DFT results

ordered Ta0.25Nb0.75W in Cmmm (sheared by +4.5% between the [001] and [010] axes) was studied in WC, where its average DOS within approximately ±0.2 eV of the Fermi level equals 0.685 states/eV per atom.
Within PBEsol, Al1 N2 W1 in Imm2 (cell parameters taken from VWN2) is found to have an average DOS within approximately ±0.2 eV of the Fermi level of 0.340 states/eV per atom and a mean Fermi velocity ⟨vF⟩ of 3.631 10⁵ m/s.
Within PBEsol, ordered BaSi1.5Ge0.5 in Imm2 (+1.5% axial strain in the [010] direction) is found to have an average DOS within approximately ±0.2 eV of the Fermi level of 0.317 states/eV per atom, an E_strained − E_unstrained of 0.939 meV per atom and a uniaxial normal stress (compression negative) of 0.844 GPa.
CoPd in Pm-3m was studied in r2SCAN+rVV10, where its average DOS within approximately ±0.2 eV of the Fermi level equals 0.750 states/eV per atom, its spin polarisation of the electronic states near the Fermi level equals -77.43 % and its highest spin magnetic moment among all atomic sites equals 2.190 μB. When CoPd (alloy, Fm-3m) is measured, the ordered moment is 2 μB (for Co, neutron diffuse scattering).
InGaAsSb in P3m1 (+0.8% biaxial strain in the (10-10) plane) was studied in LDA, where its average DOS within approximately ±0.2 eV of the Fermi level equals 0.112 states/eV per atom, its E_strained − E_unstrained equals 0.986 meV per atom and its half-trace of the in-plane stress tensor (compression negative) equals 0.826 GPa.
O5 V1 W1 in I4mm was studied in PBE, where its average DOS within approximately ±0.2 eV of the Fermi level equals 0.319 states/eV per atom.
Within PBE, Ge1 Pd3 Si2 Ti3 in P-62m is found to have an average DOS within approximately ±0.2 eV of the Fermi level of 0.543 states/eV per atom.
Within LDA, Mo4CoNi in R-3m is found to have an average DOS within approximately ±0.2 eV of the Fermi level of 1.283 states/eV per atom.
Nb1 S3 Te1 W1 in P3m1 was studied in r2SCAN+rVV10, where its average DOS within approximately ±0.2 eV of the Fermi level equals 0.837 states/eV per atom.
Within r2SCAN, As3 Ga4 N1 in P-43m (remark: doubtful) is found to have an average DOS within approximately ±0.2 eV of the Fermi level of 0.052 states/eV per atom.
Co2 Cu1 Mo1 in P4/mmm (cell parameters taken from TaCuCo2) was studied in WC, where its average DOS within approximately ±0.2 eV of the Fermi level equals 1.170 states/eV per atom, its mean Fermi velocity ⟨vF⟩ equals 2.472 10⁵ m/s and its highest spin magnetic moment among all atomic sites equals 0.000 μB.
Hf1 Si4 Ti1 W2 in Pmm2 was studied in PBE, where its average DOS within approximately ±0.2 eV of the Fermi level equals 0.451 states/eV per atom.
MgSiN2 in P-6m2 (on the lattice of MgGeN2) was studied in PBE (remark: doubtful), where its average DOS within approximately ±0.2 eV of the Fermi level equals 0.049 states/eV per atom.
Within vdW-DF-cx, Ga1 In1 P1 Sb1 in Cm (remark: doubtful) is found to have an average DOS within approximately ±0.2 eV of the Fermi level of 0.069 states/eV per atom.
NaAg4Sb2 in R-3m was studied in PBE, where its average DOS within approximately ±0.2 eV of the Fermi level equals 0.292 states/eV per atom.
Within r2SCAN, Ti3CN2 in Immm (+2.4% biaxial strain in the (010) plane, other dimensions held) is found to have an average DOS within approximately ±0.2 eV of the Fermi level of 0.367 states/eV per atom, an E_strained − E_unstrained of 22.18 meV per atom and a half-trace of the in-plane stress tensor (compression negative) of 14.63 GPa.
Within PBE, AuSn2Sb2 in Aea2 (-2% biaxial strain in the (001) plane) (remark: doubtful) is found to have an average DOS within approximately ±0.2 eV of the Fermi level of 0.459 states/eV per atom.
Cd2 Ce1 In3 Rh1 in P-4m2 was studied in PBEsol, where its average DOS within approximately ±0.2 eV of the Fermi level equals 1.201 states/eV per atom, its spin polarisation of the electronic states near the Fermi level equals 56.57 % and its highest spin magnetic moment among all atomic sites equals 0.609 μB.
Ru6PtNi in P-6m2 was studied in PBEsol, where its average DOS within approximately ±0.2 eV of the Fermi level equals 1.189 states/eV per atom.
Co2Ag3Cu in P2/m was studied in LDA, where its average DOS within approximately ±0.2 eV of the Fermi level equals 0.937 states/eV per atom, its spin polarisation of the electronic states near the Fermi level equals -67.27 % and its highest spin magnetic moment among all atomic sites equals 1.644 μB.
O6 Se1 W1 in P4/mmm was studied in r2SCAN, where its average DOS within approximately ±0.2 eV of the Fermi level equals 0.417 states/eV per atom.
Within LDA, Co2NiSi6 in P-3m1 (-3.6% biaxial strain in the (0001) plane) is found to have an average DOS within approximately ±0.2 eV of the Fermi level of 0.236 states/eV per atom.
Fe2PtNi5 in Pmmm (-3% biaxial strain in the (001) plane) was studied in MS2, where its average DOS within approximately ±0.2 eV of the Fermi level equals 0.648 states/eV per atom, its spin polarisation of the electronic states near the Fermi level equals -51.08 % and its highest spin magnetic moment among all atomic sites equals 3.125 μB.
rock-salt ZrN in Fm-3m was studied in r2SCAN, where its average DOS within approximately ±0.2 eV of the Fermi level equals 0.326 states/eV per atom and its mean Fermi velocity ⟨vF⟩ equals 10.41 10⁵ m/s.